- Ba$_2$SO (space group P4/mmm, #123): PBE+D3(BJ) calculated energy band gap 1.63 eV
- Pd$_2$NiIr$_5$Si$_8$ (space group Cm, #8): PBE calculated energy band gap 0.00 eV
- Bi$_3$SbS$_4$Br$_4$ (space group Pm, #6): PBE+D4 calculated energy band gap 1.72 eV
- Fe$_3$Sn(0001) surface (space group P6$_3$/mmc, #194), film thickness 8.5 Å: LDA calculated energy band gap 0.00 eV
- HfTiSn$_2$S$_8$ (space group C2/m, #12): PBE0 calculated energy band gap 1.55 eV
- Ca$_4$PAsI$_2$(010) surface (space group C2/m, #12), film thickness 8.7 Å: LDA calculated energy band gap 1.47 eV
- GaAlAsP (space group Pmc2$_1$, #26): PBE0@PBE calculated energy band gap 2.78 eV
- zinc-blende ZnS (space group F$\bar{4}$3m, #216): AM05 calculated energy band gap 2.02 eV [expt.: band gap 3.8 eV (sphalerite, p-type)]
- low quartz (SiO$_2$): r2SCAN calculated energy band gap 6.55 eV [expt.: band gap 9.0 eV (quartz, approximate)]
- alpha-quartz GeO$_2$(0001) surface, film thickness 9.6 Å: r2SCAN+rVV10 calculated energy band gap 3.88 eV [expt.: bulk GeO2 (hexagonal, quartz type, P3121): band gap 6.6 eV]
- MgCl$_2$ (space group Pna2$_1$, #33): PBEsol calculated energy band gap 5.11 eV [expt.: MgCl2 (R-3m): band gap 9.2 eV]
- Ba4Se3S (space group Pm-3m): PBE calculated energy band gap 2.06 eV
- SrPb (space group Cmcm): PBEsol calculated energy band gap 0.00 eV
- hexagonal Na3Bi (space group P63/mmc), (0001) surface, 19.3 Å film: LAK calculated energy band gap 0.15 eV [expt.: Na3Bi (6-layer polytype, P63/mmc): band gap 0.07 eV (film, 4 layers, 4.5 K, scanning tunnelling spectroscopy)]
- Ti$_2$HfCN$_2$(010) surface (space group Imm2, #44), film thickness 6.5 Å: optB88-vdW calculated energy band gap 0.00 eV
- Li$_4$NH (space group I4$_1$/a, #88): vdW-DF2 calculated energy band gap 2.19 eV
- InScAl$_2$O$_6$ (space group P2$_1$/c, #14): r2SCANh calculated energy band gap 3.34 eV
- SiGe(11$\bar{2}$0) surface (space group P3m1, #156), H-terminated 5.9 Å slab: HSE06@PBE calculated energy band gap 2.14 eV [expt.: Si0.5Ge0.5 (alloy, amorphous): optical gap 1.45 eV (film, hydrogenated a-Si,Ge:H, about 50 at.% Ge, glow discharge, Tauc plot)]
- WMo3 (space group Cmmm), (010) surface, 6.7 Å film: PW91 calculated energy band gap 0.00 eV
- Sc2AlGaO6 (space group R3): PBEsol calculated energy band gap 4.76 eV
- tetragonal ZnF$_2$: HSE06@PBE calculated energy band gap 6.09 eV [expt.: band gap 7.0 eV]
- scheelite-type HfSiO4 (space group I41/a), (001) surface, 7.9 Å film: RPBE calculated energy band gap 4.56 eV [expt.: bulk HfSiO4 (amorphous): band gap 6.0 eV]
- Cd2SSe (space group R3m): PBE calculated energy band gap 0.74 eV
- Cs$_2$Hg$_2$Sb$_2$Se$_3$S$_3$ (space group Cm, #8): HSE06@PBE calculated energy band gap 1.65 eV